compound  space group  system  observed  method  remark  result
Ni₅PtFeMn  P4/mmm  -  -  MACE-MPA-0 (machine-learned potential)  -  E_form -0.1 eV/atom
CdAg₂Mg  Fm3̄m  -  a = 6.639 Å (diffraction)  PBE  -  unit-cell parameter a 6.715 Å; theoretical density 7.732 g/cm^3; average nearest-neighbor distance ⟨dNN⟩ 2.908 Å
wurtzite GaN  P63mc  -  volume 11.52 Å³/atom (diffraction)  PET-MAD-S 1.6 (machine-learned potential)  -  average volume per atom 11 Å³/atom
BaSrHf2O6  P4/mmm  -1% biaxial strain in the (001) plane  -  GLLB-SC  -  electron band mass 0.56 m_e
LiNbSe3  C2/m  -  -  SevenNet-l3i5 (machine-learned potential)  doubtful: it relaxed to a cell whose proportions differ from the given one's by over 8%; without LO-TO splitting  highest Γ-point phonon frequency 277 1/cm
VHfN₂  P6̄m2  +2.4% biaxial strain in the (0001) plane, other dimensions held  -  LDA  -  density of states within about 0.2 eV of the Fermi energy 0.521 states/eV per atom; Fermi velocity averaged over the Fermi surface 3.138 10⁵ m/s; strain energy 23.91 meV per atom; average in-plane stress (tensile positive) 15.56 GPa
TiNbCN  P4/mmm  -  -  LAK  -  E_form -1.1 eV/atom
BiTaS4  P-6m2  -  -  PBE+D3(BJ)  -  density of states within about 0.2 eV of the Fermi energy 0.737 states/eV per atom
TiHfN₂  C2/m  C2/m order  -  r2SCAN  -  average volume per atom 11 Å³/atom
Li₅In₃O₄  P2  -  -  r2SCAN  -  average volume per atom 16 Å³/atom
Zn₂CuO₃  P3m1  P3m1 order with 33% unlike pairs  -  PBE  -  net magnetic moment μ 0.0 Bohr magnetons per atom
YScInN3  I4mm  +2% biaxial strain in the (100) plane, other dimensions held  -  PET-OMAD-S (machine-learned potential)  -  strain energy 12.11 meV per atom; average in-plane stress (tensile positive) 7.345 GPa
ZnMgAsF  P6̄m2  -  -  PET-MAD-S 1.6+D3(BJ) (machine-learned potential)  -  minimum optical phonon frequency ω_min at the Γ point (imaginary modes negative) -117.9 1/cm
AuSbS₂  P4mm  -  -  PBE+D3(BJ)  -  density of states within about 0.2 eV of the Fermi energy 0.230 states/eV per atom; Fermi velocity averaged over the Fermi surface 10.47 10⁵ m/s
NbTaLi₂O₆  R3  -  -  PBE  -  computed band gap Eg 3.5 eV
hcp Re  P63/mmc  -0.75% biaxial strain in the (0001) plane  -  PET-OMAD-S (machine-learned potential)  -  strain energy 2.625 meV per atom; average in-plane stress (tensile positive) -3.711 GPa